{"compound": "Pb2SrO2F2", "space_group": "C2/m", "method": "mTASK", "calculated minimum vertical band gap [eV]": 4.163}
{"compound": "Sr2SnS4 (strontium tin sulfide)", "space_group": "Ama2", "method": "r²SCAN", "E_f [eV per atom]": -1.65}
{"compound": "Ca-La-Au-Cu compound CaLaAuCu", "space_group": "F-43m", "method": "HSE12", "calculated bandgap energy [eV]": 0.00}
{"compound": "Pb3CaTe2Br4", "space_group": "Pm", "method": "rVV10", "atomic volume [Å³/atom]": 35.0}
{"compound": "TiSiC2", "space_group": "R3m", "system": "uniaxial strain ∥ [0001]: -1%", "method": "rSCAN", "E_strained − E_unstrained [meV/atom]": 1.356, "axial stress under uniaxial loading (tensile positive) [GPa]": -3.550}
{"compound": "Hf-Ir-Ni compound Hf2IrNi3", "space_group": "R-3m", "method": "optB88-vdW", "remark": "doubtful: it includes the strain energy of another functional's geometry", "E_f [eV per atom]": -0.63}
{"compound": "RaPdI6 (radium palladium iodide)", "space_group": "R-3m", "method": "GGA-PBEsol", "E_f [eV per atom]": -0.95}
{"compound": "potassium hexafluoroaurate", "space_group": "R-3", "method": "r²SCAN", "remark": "without LO-TO splitting", "maximum zone-center phonon frequency (no LO-TO splitting) [1/cm]": 623}
{"compound": "LaLuY2O6", "space_group": "Pm", "method": "GAM", "one-third of the trace of the high-frequency dielectric tensor": 4.412, "isotropically averaged refractive index n(λ → ∞)": 2.100}
{"compound": "AlAgSiO4", "space_group": "I-4", "method": "SG4", "calculated bandgap energy [eV]": 2.07}
{"compound": "VRh2Cu", "space_group": "Ama2", "method": "GGA-PBEsol", "calculated bandgap energy [eV]": 0.00}
{"compound": "In-Cu-Sn compound InCu2Sn4", "space_group": "R-3m", "system": "(11-20) in-plane biaxial strain of -2%", "method": "optB86b-vdW", "electronic density of states near the Fermi level (within about 0.2 eV) [states/eV per atom]": 0.388}
{"compound": "orthorhombic CsSnBr3", "space_group": "Pnma", "method": "r²SCAN", "remark": "without LO-TO splitting", "maximum zone-center phonon frequency (no LO-TO splitting) [1/cm]": 189}
{"compound": "PtCoO2", "space_group": "R-3m", "system": "+4.5% shear strain between [1-100] and [11-20]", "method": "r²SCAN", "electronic density of states near the Fermi level (within about 0.2 eV) [states/eV per atom]": 0.117, "directionally averaged bare plasma frequency [eV]": 4.830, "direction-averaged ρλ [10⁻¹⁶ Ω m²]": 21.41, "E_strained − E_unstrained [meV/atom]": 6.948, "shear stress [GPa]": 4.989}
{"compound": "Hf-Pd compound Hf8Pd", "space_group": "I4/mmm", "method": "r²SCAN", "electronic density of states near the Fermi level (within about 0.2 eV) [states/eV per atom]": 1.138}
{"compound": "Y2Fe4SnSi3", "space_group": "Amm2", "method": "r²SCAN", "net magnetic moment μ [Bohr magnetons per atom]": 1.01}
{"compound": "Si7C", "space_group": "Pmm2", "method": "GFN1-xTB (tight binding)", "atomic volume [Å³/atom]": 18.8}
{"compound": "rock-salt TiC", "space_group": "Fm-3m", "method": "HISS", "atomic volume [Å³/atom]": 9.9, "measured": "volume = 10.13 Å³/atom (diffraction)"}
{"compound": "dinickel silicide", "space_group": "Fm-3m", "system": "in the unit cell of Ir2Si", "method": "SCAN+rVV10", "net magnetic moment μ [Bohr magnetons per atom]": 0.12}
{"compound": "Ra2TlTaO6 (radium thallium tantalum oxide)", "space_group": "Fm-3m", "method": "LAK", "calculated minimum vertical band gap [eV]": 2.482}
{"compound": "ordered In0.5Al0.5P0.75Sb0.25", "space_group": "Cm", "method": "M06-2X", "calculated bandgap energy [eV]": 3.56}
{"compound": "Zr2TiVN4 (zirconium titanium vanadium nitride)", "space_group": "I4/mmm", "method": "GGA-PBEsol", "remark": "not the ground state", "bulk elastic modulus [GPa]": 260}
{"compound": "Er2AsO2", "space_group": "I4/mmm", "method": "r²SCAN", "E_f [eV per atom]": -2.80}
{"compound": "KNaTe (potassium sodium telluride)", "space_group": "P-62m", "method": "HSE", "atomic volume [Å³/atom]": 34.2, "measured": "KNaTe (Pnma): volume = 33.78 Å³/atom (diffraction)"}